Simulation summary

WPd9Zn2 (P4/mmm) by PET-MAD-S 1.6 (machine-learned potential) => G_VRH 69.51 GPa, modulus of elasticity (Hill average) 182.4 GPa, C11 231.7 GPa, C12 129.5 GPa, C13 129.5 GPa, C33 215.4 GPa
Au2Ag2In (R3m), v_Au[0] (next to 9 Au and 3 In), simulation box of 35 atoms by TASK => density of states within about 0.4 eV of the Fermi energy 0.294 states/eV per atom
Sr2GeSe4 (Ama2), S_Se (3-fold site), site fraction 1/16 by r²SCAN+D3(BJ) => calculated largest gap near EF 2.230 eV, calculated energy separation between the highest filled and lowest empty states 2.230 eV [measured: undoped Sr2GeSe4 (Ama2): band gap 2.0 eV (optical)]
Ir3RhAl4(100) slab (I4/mmm), d_slab = 6.3 Å by GGA-PBEsol => surface energy γ 2.2 J/m2
Zn3S2Se (P-4m2), Te_Se, site fraction 1/8 by HSE06 hybrid DFT => substitution energy 0.8 eV
Ag3Cu (R-3m) by vdW-DF3-opt2 => calculated E_gap 0.0 eV
ordered Cu2HgSiS2Te1.5Se0.5 (P1) by GGA-PBEsol => ΔE_mix vs. C2 Cu2HgSiS2Se2 and C2 Cu2HgSiS2Te2 6.040 meV/atom
Mn2Au3Al (P4mm) by r²SCAN+rVV10 => density of states within about 0.4 eV of the Fermi energy 0.294 states/eV per atom, spin polarization around the Fermi energy -6.50 %, highest spin magnetic moment among all atomic sites 4.287 μB